{"formula": "BaNi(SeO3)2", "sg": "C2/c", "case": "at 300 K", "xc": "r²SCAN+U", "median mean free path Λ of thermal energy carriers [nm]": 9.3, "median group velocity of heat-carrying phonons [km/s]": 2.0, "median heat-carrier lifetime [ps]": 4.3}
{"formula": "KCN", "sg": "Pmmn", "xc": "r2SCAN meta-GGA", "high-frequency dielectric constant": 2.03, "ionic dielectric constant ε_ion": 2.41, "refractive index": 1.42, "birefringence": 0.102, "optical reflectivity at photon energies below Eg": 0.031, "electronic dipole polarizability [Å³ per formula unit]": 4.12, "measured": "KCN (cubic, Fm-3m): refractive index 1.41 (at 589 nm)"}
{"formula": "TlGaTe2", "sg": "I4/mcm, tetragonal", "xc": "r²SCAN+rVV10 and r²SCAN", "position of the strongest infrared absorption band [cm^-1]": 178, "integrated molar absorption coefficient of the strongest IR band [km/mol]": 352, "IR intensity summed over all modes [km/mol]": 757, "highest polar LO phonon frequency [cm^-1]": 209}
{"formula": "CrGe", "sg": "P2_13, cubic", "xc": "r2SCAN meta-GGA", "maximum phonon frequency [cm^-1]": 292, "average phonon frequency ⟨ω⟩ [cm^-1]": 175, "Debye temperature from the mean phonon frequency [K]": 336, "width of the widest forbidden frequency range between phonon bands [cm^-1]": 0, "zero-point energy correction [meV atom⁻¹]": 32.5, "specific heat at constant volume at 298 K [J g⁻¹ K⁻¹]": 0.375, "measured": "Debye temperature 480 K (single crystal, calorimetric, T^3 term of the specific heat below 10 K)"}